Computed values

| Compound | Space group | System | Method | Remark | Result | lab value |
|---|---|---|---|---|---|---|
| alpha-Al2O3 | - | (Hf_Al–H_i) defect complex, charge 0, C3 symmetry, local vibrational mode: the highest of 2, mainly a stretch of Hf-H | r2SCAN meta-GGA | - | share of the mode's kinetic energy (on the defect's H) 0.99; angle of the motion from the c axis (for the defect's H) 0 degrees | - |
| Co(acac)2 adsorbed on Si-terminated CoSi2(111) precovered with 16.1 Si per nm² | - | 1.49 nm² cell, acac: acetylacetonate | rev-vdW-DF2 | - | shortest bond from adsorbate Co to surface Si 2.28 Å; shortest bond from adsorbate O to surface Si 1.66 Å; longest Co-C bond length within the adsorbate 2.23 Å; longest C-C bond length within the adsorbate 1.51 Å; longest Co-O bond length within the adsorbate 2.02 Å; longest C-O bond length within the adsorbate 1.42 Å | - |
| the reaction CH3C(CH)O* → CH3CO* + CH* on W(110) | - | - | rev-vdW-DF2 | not checked against measurements | reaction energy (each species adsorbed separately) -0.80 eV | - |
| Mo(1 1 0) slab | Im-3m, No. 229 | - | RPBE//rev-vdW-DF2 | not checked against measurements | work function 4.40 eV | work function = 4.95 eV ((110) face) |
| Al(N(CH3)2)3 adsorbed on Al-terminated θ-CuAl2(001) | - | - | r2SCAN+rVV10//rev-vdW-DF2 | the same calculation in rev-vdW-DF2 missed its lab check on binding energies | harmonic free energy of adsorption at 10 Pa (200 °C) -1.40 eV; harmonic free energy of adsorption at 10 Pa (300 °C) -1.09 eV; harmonic free energy of adsorption at 10 Pa (400 °C) -0.79 eV | - |
| 3C-SiC | - | Mn_Si center, growth conditions chosen to minimise the dopant's formation energy, chemical potentials of -0.39 eV (Mn) and -0.59 eV (Si) referenced to the elements | r2SCAN with HSE06 band edges | not checked against measurements | formation energy with Fermi level at valence band top (charge +1) 1.06 eV; formation energy with Fermi level at valence band top (charge 0) 2.61 eV; formation energy with Fermi level at valence band top (charge -1) 4.61 eV; formation energy with Fermi level at valence band top (charge -2) 7.09 eV; formation energy with Fermi level in mid gap 2.18 eV | - |
| gas-phase dissociative ionization e⁻ + nBuNH2 → CH3CH2CH2CH2NH + H⁺ + 2 e⁻ | - | parent molecule: butylamine | PBE0-D3(BJ)//ωB97X-D3(BJ) | - | thermochemical threshold energy at 0 K 17.68 eV | - |
| clean GaN(000-1) surface with gallium adatoms in a (2×2) arrangement | - | reaction GaCl(g) → GaCl* (adsorption of a growth species), 1.05 nm² simulation cell | rev-vdW-DF2//r2SCAN+rVV10 | not checked against measurements; a bond of the slab itself opens; includes a rearrangement of the surface | adsorption energy (negative if bound) -2.09 eV | - |